Computed values

Compound, Space group, Case, measured, Method, Result
AlO3Y, Pnma, -, "formation enthalpy = -1813.4 kJ/mol (perovskite, 298 K)", PBEsol, formation energy -3.43 eV per atom
AlGd3Ge, Pm-3m, -, -, PBE, magnetic moment 4.29 μB per atom
La2RhIn8, P4/mmm, -, "volume = 24.77 Å³/atom (293 K, diffraction)", PET-OMat-S (machine-learned potential), volume 25.7 Å³ per atom
CoNi2Si6, P-3m1, "+1.5% biaxial strain in the (0001) plane, other dimensions held", -, TPSS, density of states within about 0.2 eV of the Fermi level 0.212 states/eV per atom